Calculations on orthorhombic Ti6IrGa5 (Immm, No. 71) with DFT-r2SCAN yield a sizes of spin moments (with spin-orbit coupling, Ti) of 0.15 μB.

With DFT-r2SCAN, we obtain for orthorhombic Zr6C4As (Cmcm, No. 63) a states at the Fermi level of 0.18 per eV per atom.

Calculations on triclinic C8H9N5O2S (P-1, No. 2) with r2SCAN+rVV10 yield a density of 1.60 g/cm³.

Calculations on SrMg2Pd3 (P6/mmm) with DFT-r2SCAN yield a quadrupole coupling size (Mg) of 9.89 MHz, a highest NQR line (Mg) of 2.97 MHz, a field gradient Vzz (Pd) of -10.1 ×10²¹ V/m², a field gradient's asymmetry (Pd) of 0.88, a quadrupole coupling size (Pd) of 161 MHz and a highest NQR line (Pd) of 43.3 MHz.

With r2SCAN+rVV10, we obtain for orthorhombic ordered Cs0.5K1.5Se (Pmc21, No. 26) a mean Bader basin volume (Cs) of 39.7 Å³, a mean Bader basin volume (K) of 23.7 Å³ and a mean Bader basin volume (Se) of 51.2 Å³.

Calculations on orthorhombic CaLa5Au6 (Immm, No. 71) with DFT-r2SCAN yield a volume of 26.4 Å³ per atom.

With DFT-r2SCAN, we obtain for orthorhombic Ca5CuAg2 (Pbam, No. 55) a nearest neighbours (Ca–Cu) of 2.88 Å and a nearest neighbours (Ca–Ag) of 3.16 Å.

Calculations on tetragonal YScPdZn (P4mm, No. 99) with DFT-r2SCAN yield an electrons per atom (filled shells, Zn 3d) of 9.9 and a band centre from the Fermi level (filled shells, Zn 3d) of -7.27 eV.

With DFT-r2SCAN, we obtain for monoclinic SnWO4 (P2/c, No. 13) a volume of 15.6 Å³ per atom. When SnWO4 (Pnna) is measured, the volume is 13.65 Å³/atom (diffraction).

With DFT-r2SCAN, we obtain for tetragonal Li2AuSn2 (I41/amd, No. 141) (remark: metallic, and in good metals electrons carry most of the heat) a bulk over shear modulus of 2.26, a longitudinal sound speed of 3.49 km/s, a transverse sound speed of 1.84 km/s, a mean sound speed of 2.05 km/s, a Debye temperature of 223 K and a minimum lattice thermal conductivity of 0.53 W/(m K).

Calculations on monoclinic BaN2 (C2/c, No. 15) with DFT-r2SCAN yield a field gradient Vzz (Ba) of 7.19 ×10²¹ V/m², a field gradient's asymmetry (Ba) of 0.34, a quadrupole coupling size (Ba) of 41.0 MHz, a highest NQR line (Ba) of 20.9 MHz, a field gradient Vzz (N) of -1.75 ×10²¹ V/m² and a field gradient's asymmetry (N) of 0.99.

With r2SCAN+rVV10, we obtain for orthorhombic PBr3 (Pnma, No. 62) an electron mass (along c) of 1.1 m_e, an electron mass (along b) of 1.3 m_e and an electron mass (along a) of 3.4 m_e.